Simulation summary

When the (11-20) surface of RuIr in P-6m2 (8.1 Å film) is calculated with DFT-PBEsol, the surface formation energy is 3.77 J/m².

When a neutral Ti vacancy in half-Heusler TiPtSn in F-43m (24-atom cell) is calculated with DFT-PBEsol, the average outward breathing displacement of the defect's nearest neighbours is 0.066 Å and the largest atomic shift in the host crystal is 0.066 Å.

We ran r2SCAN+rVV10 on a nanosheet of MnOF in Pnma (2 layers) and found that its work function φ is 7.17 eV.

We ran rVV10 on a neutral vacancy on the tellurium sublattice (site 2 of 4) in ordered W₀.₂₅Mo₀.₇₅Te₂ in Imm2 (24-atom cell) and found that its calculated energy of the lowest unoccupied state relative to the highest occupied state is 0.139 eV.

We ran SevenNet-0 (machine-learned potential) on Si₃Ge₂Sn in P3m1 and found that its bulk modulus B0 is 62 GPa.

When a (10-11) slab of GST-124 (GeSb₂Te₄) in R-3m (3.7 Å film) is calculated with DFT-PBE, the work function φ is 4.91 eV.

We ran DFT-PBE on MoPt2-type VPt₂ and found that its density of states N(E) averaged over approximately EF ± 0.2 eV is 0.712 states/eV per atom and its average band velocity magnitude at EF is 4.500 10⁵ m/s.

We ran PW91 on metallic silver (Ag) and found that its atomic volume is 18.1 Å^3/atom. In the lab, it shows a volume of 17.06 Å³/atom (diffraction).

When ordered Ge₁.₅Si₁.₅N₄ in Pm is calculated with DFT-r2SCAN, the cell parameter a is 7.810 Å, the lattice constant b is 2.993 Å, the lattice parameter c is 7.839 Å, the density is 4.328 g/cm³, the mean nearest-neighbour (NN) spacing is 1.765 Å and the angle β between the conventional lattice vectors a and c is 119.9 deg.

When a (001)-oriented rock-salt stannous telluride surface (6.3 Å film) is calculated with LDA+SOC, the CBM depth below vacuum is 3.69 eV. In experiments on SnTe (cubic, Fm-3m), the electron affinity is 4.5 eV (298 K).

We ran DFT-PBE on a (11-20)-oriented BaHfCCl surface in R3m (7.1 Å film) and found that its ionization potential (IP) is 1.87 eV.

When massicot (plumbous oxide) is calculated with DFT-PBE, the calculated band gap is 1.88 eV. Experiment gives PbO (Pbcm) a band gap of 2.8 eV (massicot (β), approximate value).